Calculated properties

At the r2SCAN+U level, FeHfSbO6 (P42nm) shows an antimony electric field gradient (Vzz) of -4.24 ×10²¹ V/m², a Sb quadrupolar asymmetry parameter ηQ of 0.04, an absolute value of eQV_zz/h at the antimony nucleus of 55.7 MHz and a highest ν_NQR(Sb) of 16.7 MHz. According to DFT (r2SCAN), ScAgBi2 (P4/mmm) has a bismuth electric field gradient (Vzz) of 67.7 ×10²¹ V/m², a Bi quadrupolar asymmetry parameter ηQ of 0.03, an absolute value of eQV_zz/h at the bismuth nucleus of 691 MHz and a highest ν_NQR(Bi) of 115 MHz. At the DFT (r2SCAN) level, Y2CuIn8 (P4/mmm) shows an yttrium electric field gradient (Vzz) of -0.17 ×10²¹ V/m², an Y quadrupolar asymmetry parameter ηQ of 0.00, a copper electric field gradient (Vzz) of 0.38 ×10²¹ V/m², a Cu quadrupolar asymmetry parameter ηQ of 0.00, an absolute value of eQV_zz/h at the copper nucleus of 2.01 MHz and a highest ν_NQR(Cu) of 1.01 MHz. At the DFT (r2SCAN) level, La2Mg4RhPt (Amm2) shows a rhodium electric field gradient (Vzz) of 12.7 ×10²¹ V/m² and a Rh quadrupolar asymmetry parameter ηQ of 0.71. At the DFT (r2SCAN) level, lanthanum silver oxysulfide (LaAgOS) (Pcca) shows an oxygen electric field gradient (Vzz) of 0.66 ×10²¹ V/m², an O quadrupolar asymmetry parameter ηQ of 0.33, an absolute value of eQV_zz/h at the oxygen nucleus of 0.406 MHz, a highest ν_NQR(O) of 0.119 MHz, a sulfur electric field gradient (Vzz) of -5.92 ×10²¹ V/m² and a S quadrupolar asymmetry parameter ηQ of 0.94. At the DFT (r2SCAN) level, NaNbO3 (R3c) shows a sodium electric field gradient (Vzz) of 0.64 ×10²¹ V/m², a Na quadrupolar asymmetry parameter ηQ of 0.00, an absolute value of eQV_zz/h at the sodium nucleus of 1.62 MHz, a highest ν_NQR(Na) of 0.811 MHz, a niobium electric field gradient (Vzz) of 3.04 ×10²¹ V/m² and a Nb quadrupolar asymmetry parameter ηQ of 0.00. In experiments on NaNbO3 (Pmc21), the quadrupole coupling is 2.1 MHz (for Na, for ²³Na, the larger of two sites, by nuclear magnetic resonance, on a sample made by solid-state synthesis) and the field gradient asymmetry is 0.7 (for Nb, give or take 0.1, by nuclear magnetic resonance). According to DFT (r2SCAN), ZrNiPdAl (P-3m1) has a zirconium electric field gradient (Vzz) of -6.48 ×10²¹ V/m², a Zr quadrupolar asymmetry parameter ηQ of 0.00, an absolute value of eQV_zz/h at the zirconium nucleus of 27.6 MHz, a highest ν_NQR(Zr) of 8.28 MHz, a nickel electric field gradient (Vzz) of -1.10 ×10²¹ V/m² and a Ni quadrupolar asymmetry parameter ηQ of 0.00. At the DFT (r2SCAN) level, Ag5BiO4 (P21/c) shows a bismuth electric field gradient (Vzz) of -26.9 ×10²¹ V/m², a Bi quadrupolar asymmetry parameter ηQ of 0.35, an absolute value of eQV_zz/h at the bismuth nucleus of 274 MHz and a highest ν_NQR(Bi) of 45.3 MHz. According to r2SCAN+rVV10, Ba3OS2 (C2/c) has an oxygen electric field gradient (Vzz) of -1.22 ×10²¹ V/m², an O quadrupolar asymmetry parameter ηQ of 0.76, an absolute value of eQV_zz/h at the oxygen nucleus of 0.752 MHz and a highest ν_NQR(O) of 0.207 MHz. According to DFT (r2SCAN), La2CoCuN (P4/mmm) has a nitrogen electric field gradient (Vzz) of 0.20 ×10²¹ V/m², a N quadrupolar asymmetry parameter ηQ of 0.09, an absolute value of eQV_zz/h at the nitrogen nucleus of 0.096 MHz and a highest ν_NQR(N) of 0.075 MHz. According to DFT (r2SCAN), Sr2PtGa (P21/m) has a gallium electric field gradient (Vzz) of 4.53 ×10²¹ V/m², a Ga quadrupolar asymmetry parameter ηQ of 0.59, an absolute value of eQV_zz/h at the gallium nucleus of 18.7 MHz and a highest ν_NQR(Ga) of 9.89 MHz. According to DFT (r2SCAN), Sr4Mg3Ag (P4/mmm) has a silver electric field gradient (Vzz) of -2.03 ×10²¹ V/m² and an Ag quadrupolar asymmetry parameter ηQ of 0.00.